Calculated properties

orthorhombic ordered Ta<sub>0.25</sub>Nb<sub>0.75</sub>O<sub>2</sub> [Cmmm] (biaxial ε<sub>∥</sub> = +2%, (001) plane) was studied in SevenNet-l3i5 (machine-learned potential), where its E<sub>strained</sub> − E<sub>unstrained</sub> equals 9.142 meV atom⁻¹ and its average of the two in-plane principal stresses (tension taken as positive) equals 6.040 GPa.

rhombohedral ordered In<sub>0.5</sub>Ga<sub>1.5</sub>O<sub>3</sub> [R-3] was studied in HSE06@PBE, where its theoretical min. direct gap equals 3.792 eV. As measured, In0.5Ga1.5O3 (alloy, monoclinic beta-Ga2O3 type (dominant), C2/m) has a band gap of 4.55 eV (film).

Within PET-OMat-S+D3(BJ) (machine-learned potential), hexagonal indium(II) telluride [P6<sub>3</sub>/mmc] is found to have an average volume per atom of 35 Å³ per atom. As measured, InTe (Fm-3m) has a volume of 29.22 Å³/atom (diffraction).

Within PBEsol, tetragonal ordered Ba<sub>0.5</sub>Sr<sub>0.5</sub>F<sub>2</sub> [P4/mmm] (remark: doubtful) is found to have a direction-averaged hole mass m<sub>h</sub> (harmonic mean) of 3.151 m_e.

cubic boron nitride [F-43m] was studied in PET-MAD-S 1.6 (machine-learned potential), where its average volume per atom equals 6 Å³ per atom. Measurements on it find a volume of 5.91 Å³/atom (diffraction).

tetragonal Ti<sub>3</sub>SrBa<sub>2</sub>O<sub>9</sub> [P4/mmm] (-4.5% [100] uniaxial strain, lateral dimensions fixed) was studied in r2SCAN, where its electron effective mass equals 0.62 m_e.

Within HSE06@PBE, rock-salt caesium chloride [Fm-3m] (pressurized to 3 GPa) is found to have a theoretical min. direct gap of 6.440 eV. Measurements on CsCl (CsCl type, Pm-3m) at ambient pressure find a band gap of 8.3 eV (mostly low-temperature values).

Within r2SCAN, monoclinic Mn<sub>3</sub>Nb<sub>3</sub>Li<sub>4</sub>Te<sub>2</sub>O<sub>16</sub> [Cm] (+1.2% [010] uniaxial strain) (remark: not the ground state) is found to have a direction-averaged hole mass m<sub>h</sub> (harmonic mean) of 6.964 m_e, a maximum site-projected spin moment of 4.099 μ_B, an E<sub>strained</sub> − E<sub>unstrained</sub> of 0.965 meV atom⁻¹ and a σ<sub>uniaxial</sub> (tensile > 0) of 1.983 GPa.

Within SevenNet-l3i5 (machine-learned potential), Cr3InN4 [Pm-3m] (remark: not the ground state) is found to have a v<sub>L</sub> (polycrystal) of 6.969 km s⁻¹, a v<sub>t</sub> (polycrystal) of 3.642 km s⁻¹ and a Θ<sub>D</sub> (elastic) of 560.0 K.

Within PBE, hexagonal Hf<sub>3</sub>Sc [P6<sub>3</sub>/mmc] (-0.8% [0001] uniaxial strain) is found to have an average volume per atom of 23 Å³ per atom.

orthorhombic Nb<sub>2</sub>OC [Imm2] was studied in SevenNet-0 (machine-learned potential), where its G<sub>H</sub> equals 85.77 GPa, its Young's modulus (Voigt–Reuss–Hill average) equals 231.2 GPa, its VRH Poisson's ratio equals 0.348, its v<sub>L</sub> (polycrystal) equals 6.903 km s⁻¹, its v<sub>t</sub> (polycrystal) equals 3.332 km s⁻¹ and its Θ<sub>D</sub> (elastic) equals 494.1 K.

Sn5Ge6Si3 [R3m] (-1.5% biaxial strain in the (0001) plane) was studied in PBEsol, where its ε<sub>⊥</sub> (normal to the (0001) plane) equals 0.684 %.

BiSbTe3 [R3m] was studied in PBE+D3(BJ), where its average volume per atom equals 33 Å³ per atom.

Ga2AlSb2As [P3m1] was studied in PBE, where its compression modulus equals 50 GPa.

Within PBE, HfZrMo4N6 [R3] (-0.8% biaxial strain in the (0001) plane) is found to have an ε<sub>⊥</sub> (normal to the (0001) plane) of 0.390 %.

monoclinic ordered Ga<sub>0.5</sub>Al<sub>0.5</sub> [C2/m] (biaxial ε<sub>∥</sub> = +3%, (001) plane) was studied in PBEsol (remark: doubtful: the k-mesh, or the interpolation on it, may be too coarse), where its electronic DOS in a window of about ±0.2 eV centered on the Fermi energy equals 0.385 states/eV per atom.

A freestanding sheet of SnGeS<sub>2</sub>Se<sub>2</sub> (uniaxially strained by +2% along a shortest lattice vector, transverse dimensions unchanged) was studied in r2SCAN, where its E<sub>strained</sub> − E<sub>unstrained</sub> equals 3.246 meV atom⁻¹ and its uniaxial stress (tension positive) equals 1.400 N/m.

Within TASK, cubic CsPbBr3 [Pm-3m] is found to have an electron effective mass of 0.25 m_e.

Within optB88-vdW, ordered In0.5Ga0.25Al0.25Sb [No. 6] (remark: without LO-TO splitting) is found to have an ω<sub>max</sub>(Γ) of 289 1/cm.

Within PBE, monoclinic Sb<sub>5</sub>As<sub>3</sub> [Cm] is found to have an average volume per atom of 29 Å³ per atom.

Within PBE, CdSnS2 [I4/mcm] (remark: doubtful: it relaxed to a cell whose proportions differ from the given one's by over 8%) is found to have an electronic DOS in a window of about ±0.4 eV centered on the Fermi energy of 0.292 states/eV per atom.

Within RPBE, tetragonal LiTlI<sub>2</sub> [P4/mmm] is found to have a wavenumber of the lowest-lying optical phonon at the Brillouin zone centre (negative if imaginary) of -154.6 1/cm.

orthorhombic AuIrLi [Imma] (-1.2% [100] uniaxial strain) was studied in PBEsol, where its lattice constant a equals 4.816 angstrom, its cell parameter along the b axis equals 5.441 angstrom, its c lattice constant equals 7.831 angstrom, its density ρ equals 12.82 g/cc, its average nearest-neighbor distance ⟨d<sub>NN</sub>⟩ equals 2.661 angstrom and its shortest Ir–neighbor distance in the first coordination shell equals 2.408 angstrom.

Al3AsP2 [P3m1] was studied in PBEsol, where its v<sub>t</sub> (polycrystal) equals 3.923 km s⁻¹ and its Θ<sub>D</sub> (elastic) equals 469.4 K.

A freestanding sheet of MoZrHfSe<sub>6</sub> was studied in HSE06 (remark: doubtful: this k-mesh is coarse for a metal), where its workfunction equals 5.8 eV.

tetragonal Ta<sub>2</sub>SrAg<sub>2</sub>Te<sub>7</sub> [I4/mmm] was studied in PBE, where its average volume per atom equals 31 Å³ per atom.

monoclinic SnSi<sub>4</sub>CGe<sub>4</sub> [Cm] (biaxial ε<sub>∥</sub> = -0.8%, (001) plane) was studied in PET-MAD-S 1.6 (machine-learned potential), where its average volume per atom equals 20 Å³ per atom.

Within PBE, HgGeO3 [R32] (remark: doubtful) is found to have an electronic DOS in a window of about ±0.2 eV centered on the Fermi energy of 0.034 states/eV per atom.

Within HSE06, tetragonal ordered Ti<sub>0.25</sub>Zr<sub>0.75</sub>O<sub>2</sub> [I4/mmm] (same cell size and shape as HfZr<sub>3</sub>O<sub>8</sub>) is found to have a theoretical electronic band gap of 3.2 eV.

Within PBE+D3(BJ), BiVSe4 [Cm] (at 2 GPa) is found to have a net magnetic moment μ of 0.0 μB/atom.

Within rVV10, zinc-blende boron monophosphide [F-43m] is found to have an average volume per atom of 12 Å³ per atom. In experiments on it, the volume is 11.68 Å³/atom (diffraction).

Within PBE, TaW2N3 [P-6m2] (-2% biaxial strain in the (0001) plane) is found to have an ε<sub>⊥</sub> (normal to the (0001) plane) of 1.293 %.